crystal & symmetry & case & theory & remark & result & expt. \\
\hline
B2 YZn & Pm-3m & - & GGA-PBE & - & electronic density of states near the Fermi level (within about 0.2 eV) 1.128 states/eV per atom; average band velocity magnitude at E$_F$ 3.049 10⁵ m/s; G$_H$ 32.95 GPa; Young's modulus E in the Hill approximation 83.60 GPa; elastic modulus C$_{11}$ 89.43 GPa; elastic modulus C$_{12}$ 45.54 GPa & C11 99.7 GPa (single crystal, single-crystal measurement), C12 46.5 GPa (single crystal, single-crystal measurement) \\
W$_2$MoO$_9$ & Cmmm & +3.6% (001) biaxial strain & GGA-PBEsol & - & distance from Mo to its farthest first-shell neighbor 1.956 Å; lattice strain Δd/d$_0$ of the (001) planes -0.401 % & - \\
PdFe & P-6m2 & - & LAK & - & net magnetization 1.7 Bohr magnetons per atom & PdFe (disordered fcc, Fm-3m): saturation moment per atom 1.5 μB (298 K, atomically disordered) \\
CrSO4F & C2/c & - & PBE+U & - & cell volume per atom 12 Å³/atom & - \\
HfSnO4 & Cmmm & +4.5% shear strain between [010] and [001] & GW (G0W0@LDA) & - & calculated lowest direct band-gap energy E$_{dir}$ 4.228 eV & - \\
Ga$_4$As$_3$P & P-43m & - & HSE & - & calculated electronic band gap 1.7 eV & Ga4As3P (alloy, F-43m): band gap 1.72 eV (film, photoluminescence) \\
Mg$_3$H$_4$O$_5$ & P-3m1 & under uniaxial strain of +0.8% in the [1-100] direction & PBE+D3(BJ) & - & strain averaged over the two transverse directions -0.154 % & - \\
MoVS$_3$Se & P3m1 & - & optB88-vdW & - & electronic density of states near the Fermi level (within about 0.2 eV) 0.262 states/eV per atom; spin polarisation in the vicinity of the Fermi level -29.94 %; max. atomic spin moment m$_s$ 0.751 Bohr magnetons & - \\
Si4C3Ge & Cm & +3.6% shear strain between [100] and [010] & r²SCAN & - & electronic density of states near the Fermi level (within about 0.2 eV) 0.124 states/eV per atom & - \\
CdIn2Se4 & P-42m & - & DFT-LDA & - & calculated lowest direct band-gap energy E$_{dir}$ 0.751 eV & smallest direct gap 1.72 eV (photocurrent spectral response in a photoelectrochemical cell) \\
SnSi$_5$C$_6$ & P3m1 & under uniaxial strain of -3% in the [11-20] direction & DFT-LDA & - & cell volume per atom 11 Å³/atom & - \\
PbGe2SiO8 & Cmmm & - & GGA-PBE & - & orientationally averaged effective hole mass (harmonic average) 1.555 m_e & - \\
Sc2AlN3 & C2/m & - & PET-OMat-S (machine-learned potential) & - & G$_H$ 146.6 GPa; Young's modulus E in the Hill approximation 356.4 GPa & - \\
GeCrTe$_3$ & - & ultrathin sheet & rSCAN & - & electron affinity χ 4.6 eV & - \\
Al2AsSb & P-4m2 & - & GGA-PBEsol & - & formation energy -0.2 eV/atom & - \\
Mg3SSe2 & P3m1 & - & SevenNet-0 (machine-learned potential) & - & frequency of the lowest Γ-point optical mode (negative values denote imaginary frequencies) 50.71 1/cm & - \\
Sc4InN5 & R-3m & +0.8% biaxial strain in the (0001) plane & GGA-PBE & - & cell volume per atom 12 Å³/atom & - \\
Cd$_2$SeTe & R3m & +2% biaxial strain in (0001), no Poisson relaxation & revPBE+D3(BJ) & without LO-TO splitting & highest phonon wavenumber at q = 0 (without LO–TO splitting) 172 1/cm & - \\
FePI & Pmn2$_1$ & lattice fixed to that of FeAsI & r²SCAN & - & frequency of the lowest Γ-point optical mode (negative values denote imaginary frequencies) 84.40 1/cm & - \\
rhombohedral potassium metaniobate & R3m & - & BLYP & doubtful: it includes the strain energy of another functional's geometry & relative energy vs. the P4mm polymorph -2.38 meV per atom & - \\
PbBi & Fm-3m & - & PET-OMat-S (machine-learned potential) & - & v$_L$ (polycrystal) 2.510 km/s; v$_t$ (polycrystal) 1.179 km/s; elastic Debye temperature θ$_D$ 121.4 K & - \\
face-centered cubic gold & - & - & GGA-PBEsol & - & bulk elastic modulus 174 GPa & bulk modulus 169 GPa (polycrystal, hard-drawn) \\
Sr$_2$ScBiO$_6$ & C2/c & - & SCAN & - & calculated electronic band gap 2.3 eV & - \\
Nb3MoO6 & R3 & - & GGA-PBE & - & electronic density of states near the Fermi level (within about 0.2 eV) 0.631 states/eV per atom & - \\